Computed values

InGa2O3N (space group R3m) / HSE06 / energy of formation -1.4 eV/atom
Ti5Si3C (space group P6_3/mcm) / r2SCAN / energy of formation -0.9 eV/atom
WO3 (space group P2_13) / r2SCAN+U / energy of formation -2.2 eV/atom; vs expt.: WO3 (P21/c): formation enthalpy -842.9 kJ/mol
SrZnSi (space group P-6m2) / r2SCAN / energy of formation -0.5 eV/atom
SnGa2ZnP4 (space group I-42m) / HSE06 / energy of formation -0.4 eV/atom
HgK2B3CN2 (space group C2) / r2SCAN+rVV10 / energy of formation -0.7 eV/atom
Nb3BiO10 (space group P-1) / r2SCAN / energy of formation -2.3 eV/atom
W3TaCu4O16 (space group P1) / r2SCAN / energy of formation -1.8 eV/atom
Y2TeO6 (space group P321) / HSE06 / energy of formation -2.6 eV/atom
Nb13Hg3N12 (space group P-6m2) / r2SCAN / energy of formation -1.1 eV/atom
NbB2 (space group C2/m) / r2SCAN / energy of formation -0.7 eV/atom; vs expt.: NbB2 (P6/mmm): formation enthalpy -59 kcal/mol (298 K)
Mg6AsP3 (space group Ia-3) / r2SCAN+rVV10 / energy of formation -0.8 eV/atom
ThMn7Pt23Au (space group Amm2) / r2SCAN / energy of formation -0.6 eV/atom
IrRu2Pt3O12 (space group Cmmm) / r2SCAN / energy of formation -0.9 eV/atom
Pt3Zr2Y3 (space group P6_3/mcm) / r2SCAN / energy of formation -1.0 eV/atom
Pt8GeB3 (space group P-3m1) / r2SCAN / energy of formation -0.2 eV/atom
TbZr2Co9 (space group R-3m) / r2SCAN / energy of formation -0.2 eV/atom
W7Sc2 (space group I4/mmm) / r2SCAN / energy of formation 0.1 eV/atom
W3Mg4O14 (space group C2/c) / r2SCAN+U / energy of formation -2.4 eV/atom
GaCa3O (space group Pm-3m), treated as non-magnetic / r2SCAN / energy of formation -1.5 eV/atom
TiZn2O4 (space group R-3) / r2SCAN+rVV10 / energy of formation -2.4 eV/atom; vs expt.: TiZn2O4 (Fd-3m): formation enthalpy -1650 kJ/mol (298 K, experimental value quoted from Kubaschewski's tables)
ErHoB8 (space group Cmmm) / r2SCAN+rVV10 / energy of formation -0.7 eV/atom
LaRuSi3 (space group I4mm) / LDA / energy of formation -0.8 eV/atom
ZnCu7Hf4Si8 (space group P-42m) / r2SCAN / energy of formation -0.3 eV/atom
Cr2FeN3 (space group C2/m) / r2SCAN / energy of formation -0.6 eV/atom
Ge31MoTe8Se24 (space group Cm) / r2SCAN+rVV10 / energy of formation -0.1 eV/atom
PbThCl6 (space group P-31c) / r2SCAN+rVV10 / energy of formation -2.1 eV/atom
WMgSr2O6 (space group I4/m) / r2SCAN+rVV10 / energy of formation -3.1 eV/atom
IrMnTe4 (space group P-3m1) / r2SCAN / energy of formation -0.4 eV/atom
Rh2ZrY (space group Amm2) / r2SCAN / energy of formation -0.8 eV/atom
Al2ZnTe4 (space group I-4) / r2SCAN+rVV10 / energy of formation -0.5 eV/atom
PdNiTi (space group P4/nmm) / r2SCAN / energy of formation -0.5 eV/atom